Calculations on LaCoSn$_6$ in P4/mmm with r2SCAN yield a volume of 26.3 Å³/atom.
With evGW0@r2SCAN, we obtain for WTeO$_6$ in P$\bar{3}$ a median energy of the optical transitions of 6.607 eV.
Calculations on LiLa2RuO6 in P21/c (+2.4% biaxial strain in the (001) plane) with HSE06 yield an onset of strong absorption (10 per μm) of 3.545 eV, a reflectance at 589 nm of 16.52 %, a refractive index at 589 nm of 2.369, an extinction coefficient at 589 nm of 0.000, a refractive index at 193 nm of 2.799 and an extinction coefficient at 193 nm of 0.699.
Calculations on Ir$_6$Pt in C2/m with HSE06 yield a calculated band gap of 0.00 eV.
With HSE06, we obtain for Li$_2$PbSnS$_2$Se$_2$ in P2 (-1.5% biaxial strain in the (001) plane) a volume of 23.8 Å³/atom.
With MACE-MPA-0 (machine-learned potential), we obtain for T-yttrium niobate (at 6 GPa) a volume of 12.4 Å³/atom. In the lab, YNbO4 (C2/c) at ambient pressure shows a volume of 12.22 Å³/atom (diffraction).
With PBEsol, we obtain for ordered In$_{0.5}$Al$_{0.5}$S in Cm a hole mass (harmonic mean over directions) of 0.305 m_e, a shear modulus (Hill average) of 16.21 GPa, a Young's modulus (Hill average) of 40.00 GPa, a Poisson's ratio (Hill average) of 0.234 and a longitudinal speed of sound in a polycrystal of 3.575 km/s.
Calculations on RuAs$_4$ in C222$_1$ with LDA yield a lowest optical phonon at the zone centre (negative if imaginary) of 96.92 cm⁻¹.
With PBEsol, we obtain for cubic pyrochlore calcium pyrotantalate (-0.8% uniaxial strain along [111]) a calculated smallest direct gap of 2.342 eV.
Calculations on Ba$_2$Ni$_3$PdP$_8$ in P$\bar{4}$m2 with r2SCAN yield a density of states within about 0.4 eV of the Fermi level of 0.360 states/eV per atom.
Calculations on MnNi$_4$Ge$_6$ in I$\bar{4}$2m with PBEsol yield a magnetic moment of 0.35 μB/atom.
Calculations on MAX-phase niobium gallium carbide with r2SCAN yield a lattice constant a of 3.139 Å, a lattice constant c of 13.53 Å, a density of 7.693 g/cm³ and a mean distance to the nearest neighbour of 2.344 Å. Experimentally, it has a = 3.13, c = 13.56 Å and a density of 7.73 g/cm³.
Calculations on YF$_3$ (yttrium fluoride) in P6$_3$/mmc with r2SCAN yield a volume of 11.5 Å³/atom. As measured, YF3 (Pnma) has a volume of 11.95 Å³/atom (diffraction).
With LDA, we obtain for C$_2$H$_6$Hg in P2$_1$/c a calculated smallest direct gap of 4.007 eV.
Calculations on In$_6$Se$_3$S$_2$ in R$\bar{3}$m with LDA yield a density of states within about 0.4 eV of the Fermi level of 0.223 states/eV per atom.
Calculations on C$_{26}$H$_{10}$F$_4$S$_4$ in P2$_1$/c (at 2 GPa) with HSE06+D3(BJ) (remark: doubtful: the cell isn't fully relaxed) yield an electron effective mass of 7.89 m_e.
Calculations on Pb$_4$SnSe$_4$Te in R3m with LAK (remark: doubtful) yield a hole mass (harmonic mean over directions) of 0.150 m_e.
With r2SCAN, we obtain for TiCo6Ge6 in P6/mmm a density of states within about 0.4 eV of the Fermi level of 0.629 states/eV per atom.
With PBEsol, we obtain for Sc$_3$InAl$_2$N$_6$ in Amm2 (-2.4% uniaxial strain along [010]) a calculated band gap of 0.52 eV.
Calculations on cubic perovskite potassium niobate (+2% uniaxial strain along [001]) with rSCAN yield an onset of strong absorption (10 per μm) of 2.778 eV, a reflectance at 589 nm of 20.40 %, a refractive index at 589 nm of 2.648, an extinction coefficient at 589 nm of 0.000, a refractive index at 193 nm of 1.505 and an extinction coefficient at 193 nm of 0.501. In the lab, unstrained KNbO3 (Amm2) shows a refractive index of 2.23.
Calculations on Pt$_4$In$_3$Sn in Fmmm (on the lattice of Pt4In3Ga) with PBEsol yield a density of states within about 0.2 eV of the Fermi level of 0.354 states/eV per atom, a shear modulus (Hill average) of 26.86 GPa, a Young's modulus (Hill average) of 77.16 GPa, a Poisson's ratio (Hill average) of 0.436, a longitudinal speed of sound in a polycrystal of 3.936 km/s and a transverse speed of sound in a polycrystal of 1.323 km/s.
With r2SCAN, we obtain for CaLiGe in P6$_3$/mmc a density of 3.081 g/cm³, a mean distance to the nearest neighbour of 2.839 Å, a lattice constant a of 4.615 Å, a lattice constant c of 6.992 Å and a mean distance from the Li site to its 3 nearest neighbours of 2.665 Å.
Calculations on NbSn$_2$S$_6$ in R$\bar{3}$ with rVV10 (remark: without LO-TO splitting) yield a highest zone-center phonon of 323 cm-1.
Calculations on HfNb$_2$Pd$_{15}$Si$_3$ in Cmmm (-0.8% uniaxial strain along [010]) with r2SCAN yield a volume of 15.3 Å³/atom.